Computed values

Crystal & Symmetry & Case & lab value & Theory & Remark & Result \\
\hline
zincblende InAs & - & +2.25% biaxial strain in the (110) plane & unstrained InAs (F-43m): highest zone-centre phonon 217 cm⁻¹ (at room temperature, by Raman scattering) & PBEsol+D3(BJ)-ATM & without LO-TO splitting & highest zone-center phonon 210 cm⁻¹ \\
GeSi$_3$O$_8$ & P$\bar{4}$m2 & - & - & GGA-PBEsol & - & formation energy -2.5 eV per atom \\
Ta3CN2 & Amm2 & - & - & GGA-PBEsol & - & density 14.86 g/cm³; mean distance to the nearest neighbour 2.215 Å \\
Al$_5$BAs$_6$ & P3m1 & - & - & MACE-MPA-0 (machine-learned potential) & without LO-TO splitting & highest zone-center phonon 408 cm⁻¹ \\